{"formula": "Ga₄HfV₂", "sg": "#139", "xc": "r2SCAN meta-GGA", "formation energy from the elements [eV atom⁻¹]": -0.42}
{"formula": "AlBaSc", "sg": "#129", "xc": "DFT (PBEsol)", "formation energy from the elements [eV atom⁻¹]": -0.14}
{"formula": "Zr4Cd", "sg": "I4/mmm", "xc": "r2SCAN meta-GGA", "electrical resistivity at 300 K [μΩ·cm]": 57.9}
{"formula": "Mg2PdGa3", "sg": "Pmm2", "xc": "PET-OMat-S (machine-learned potential)", "formation energy from the elements [eV atom⁻¹]": -0.34}
{"formula": "AsGa₃P₂", "sg": "#25", "xc": "DFT (PBEsol)", "calculated E_gap [eV]": 1.22}
{"formula": "AgCuZnSnSe4", "sg": "I-4", "xc": "r2SCANh", "calculated E_gap [eV]": 0.67, "measured": "AgCuZnSnSe4 (alloy, I-4): band gap 1.12 eV (film)"}
{"formula": "Al₈CuTi₂", "sg": "#123", "xc": "r2SCAN meta-GGA", "mass density [g/cm^3]": 3.635, "average nearest-neighbor distance [Å]": 2.623, "cell length a [Å]": 4.026, "unit-cell parameter c [Å]": 10.57, "average of the 8 shortest interatomic distances from the Cu site [Å]": 2.453}
{"formula": "MgSSe₃Zn₃", "sg": "#25", "xc": "WC", "remark": "doubtful: it includes the strain energy of another functional's geometry", "formation energy from the elements [eV atom⁻¹]": -0.82}
{"formula": "Au₄La₂Nb₃Ta", "sg": "#21", "xc": "HSE06 hybrid DFT", "formation energy from the elements [eV atom⁻¹]": -0.10}
{"formula": "BaCsF₆FrSr", "sg": "#216", "xc": "TPSS", "remark": "doubtful: it includes the strain energy of another functional's geometry", "mixing energy relative to Fr₂BaSrF₆ and Cs₂BaSrF₆ in the Fm3̄m structure [meV/atom]": 0.125}
{"formula": "LaO₃Y", "sg": "#156", "case": "-1.5% (0001) biaxial strain", "xc": "r2SCAN meta-GGA", "out-of-plane strain ε⊥ for the (0001) orientation [%]": 1.732}
{"formula": "GeSiSn₂", "sg": "#115", "case": "-1.5% biaxial (001) strain at constant perpendicular cell length", "xc": "evGW@r2SCAN", "calculated minimum direct band gap [eV]": 0.922}
{"formula": "GaSTi₂", "sg": "#160", "xc": "r2SCAN meta-GGA", "mass density [g/cm^3]": 5.085, "average nearest-neighbor distance [Å]": 2.461, "cell length a [Å]": 3.309, "unit-cell parameter c [Å]": 20.41, "average of the 13 shortest interatomic distances from the Ga site [Å]": 3.070}
{"formula": "NbTaTi", "sg": "#156", "xc": "PBEsol+DMFT", "largest screened d-shell local moment in the paramagnetic phase [μB]": 0.198, "max. instantaneous d moment [μB]": 1.745, "ratio of the quasiparticle effective mass to the band mass": 1.115}
{"formula": "Lu₄MgN₂Ti₂Zn", "sg": "#139", "case": "cell parameters taken from Sc₄Ti₂MgZnN₂", "xc": "HISS", "DOS within ~0.2 eV of EF [states/eV per atom]": 0.331}
{"formula": "AlSb", "case": "-1% (111) biaxial strain", "xc": "HSE06 hybrid DFT", "calculated E_gap [eV]": 1.70, "measured": "unstrained AlSb (sphalerite, F-43m): band gap 1.6 eV (298 K)"}
{"formula": "AlLu₃O", "sg": "#221", "xc": "r2SCAN+rVV10", "cell volume per atom [Å³/atom]": 18.9}
{"formula": "Ir₂PdSi₂", "sg": "#127", "xc": "GAM", "cell volume per atom [Å³/atom]": 13.4}
{"formula": "Ag₂O₆PV", "sg": "#12", "case": "at 8 gigapascals", "xc": "r2SCAN meta-GGA", "static dielectric constant κ": 13.0}
{"formula": "Cl₄NRe", "sg": "#79", "case": "at 6 gigapascals", "xc": "HISS", "calculated minimum direct band gap [eV]": 2.258}
{"formula": "AgOSY", "sg": "#166", "xc": "DFT-LDA", "remark": "doubtful: it includes the strain energy of another functional's geometry", "formation energy from the elements [eV atom⁻¹]": -2.18}
{"formula": "Hf₃Sn", "sg": "#223", "xc": "HSE06 hybrid DFT", "formation energy from the elements [eV atom⁻¹]": -0.21}
{"formula": "Ba₄SrTe₅", "sg": "#139", "xc": "HSE06 hybrid DFT", "lowest zone-center optical phonon frequency (negative if imaginary) [cm-1]": 26.64}
{"formula": "GaNSr", "sg": "#129", "case": "under uniaxial strain of -3% in the [100] direction", "xc": "r2SCAN meta-GGA", "DOS within ~0.2 eV of EF [states/eV per atom]": 0.167, "energy relative to the unstrained structure [meV/atom]": 4.952, "σ_uniaxial (tensile > 0) [GPa]": -2.903}
{"formula": "MgPb₂SnTe₄", "sg": "#12", "case": "at 3 gigapascals", "xc": "HSE06 hybrid DFT", "calculated E_gap [eV]": 0.54}
{"formula": "BTe", "sg": "#166", "xc": "HSE06+D3(BJ)", "calculated minimum direct band gap [eV]": 3.299}
{"formula": "Ga₈Ni₃Pd", "sg": "#221", "xc": "PBEsol+DMFT", "calculated E_gap [eV]": 0.00}
{"formula": "ilmenite-type O₃TiZn", "sg": "#148", "xc": "HSE06+BSE", "binding energy of the first direct exciton [eV]": 0.408, "first bright exciton energy EX [eV]": 4.407, "RI at 589 nm (incl. excitons)": 2.404}
{"formula": "V₅Zn", "sg": "#65", "case": "cell parameters taken from V₅Au", "xc": "r2SCAN meta-GGA", "remark": "without LO-TO splitting", "ω_max(Γ) [cm-1]": 296}
{"formula": "AsBGaSb", "sg": "#9", "xc": "DFT-LDA", "cell volume per atom [Å³/atom]": 19.5}
{"formula": "Ba₂CaGaO", "sg": "#123", "xc": "SevenNet-l3i5 (machine-learned potential)", "largest normal-mode wavenumber at the simulation cell's Brillouin-zone center [cm-1]": 233.7}
{"formula": "AgK₂O₄Sb", "sg": "#82", "case": "-1% (001) biaxial strain", "xc": "DD-r2SCANH", "calculated E_gap [eV]": 3.84}